Calculated properties

Calculations on cubic perovskite yttrium orthoaluminate with PBEsol0 yield a theoretical energy band gap of 5.0 eV.
With HSE06@PBE, we obtain for B₆P (boron subphosphide) (R3̄m, no. 166) (at 6 GPa) (remark: doubtful: the step to a band edge, which was taken from another method's bands, may not hold here) a theoretical energy band gap of 3.5 eV. When B6P (rhombohedral, R-3m) at ambient pressure is measured, the band gap is 3.4 eV (298 K, indirect).
Calculations on AlBi₂FeO₆ (P4/mmm, no. 123) with optB86b-vdW yield a theoretical energy band gap of 0.0 eV.
Calculations on SnO2 (P42/nmc) with DFT (r2SCAN) yield a theoretical energy band gap of 1.7 eV. Experimentally, SnO2 (P42/mnm) has a band gap of 3.6 eV (n-type).
Calculations on CdMg₃O₄ (Pm3̄m, no. 221) (at 3 GPa) with TASK yield a theoretical energy band gap of 2.9 eV.
Calculations on SbOBr (antimony oxybromide) (Pnma, no. 62) with HSE06@PBE yield a theoretical energy band gap of 3.1 eV.
With HSE06@PBE, we obtain for GaI₃O₉ (P6₃, no. 173) (+3.6% biaxial strain in the (0001) plane) a theoretical energy band gap of 4.8 eV. As measured, unstrained GaI3O9 (P63) has an optical gap of 3.94 eV (at an unstated temperature, by optical measurement).
Calculations on AsIn₄P₃ (Amm2, no. 38) (+1% uniaxial strain along [001]) with HSE06@PBE yield a theoretical energy band gap of 1.0 eV.
With PBE0@PBE, we obtain for As₃Ga₄P (Pmm2, no. 25) a theoretical energy band gap of 2.3 eV. Experimentally, As3Ga4P (alloy, F-43m) has a band gap of 1.72 eV (film, photoluminescence).
Calculations on YTaO₄ (yttrium tantalate) (Pbcn, no. 60) with DFT-PBE yield a theoretical energy band gap of 3.3 eV. As measured, YTaO4 (phase not stated) has an optical gap of 5.0 eV (luminescence excitation spectrum).
Calculations on MoO₅W (Amm2, no. 38) (-1.5% biaxial strain in the (100) plane, other dimensions held) with DFT-PBE yield a theoretical energy band gap of 0.0 eV.
Calculations on Co₃Ir₃Nb₂ (P4̄m2, no. 115) with DFT-PBEsol yield a theoretical energy band gap of 0.0 eV.
Calculations on Cl₄CuGa (C2/m, no. 12) with DFT (LDA) yield a theoretical energy band gap of 0.7 eV.
With DFT-PBEsol, we obtain for GeCO4 (F-43m) (remark: doubtful: two programs disagree under PBEsol) a theoretical energy band gap of 3.5 eV.
With PBE+D3(BJ), we obtain for In₂S₃ (indium(III) sulfide) (R3̄m, no. 166) (+2% uniaxial strain along [1-100], other dimensions held) a theoretical energy band gap of 0.5 eV. In experiments on unstrained In2S3 (I41/amd), the band gap is 2.12 eV (powder, optical characterisation).
With DFT-PBE, we obtain for InTe₄V (P2₁/m, no. 11) (spins ferromagnetic) a theoretical energy band gap of 0.0 eV.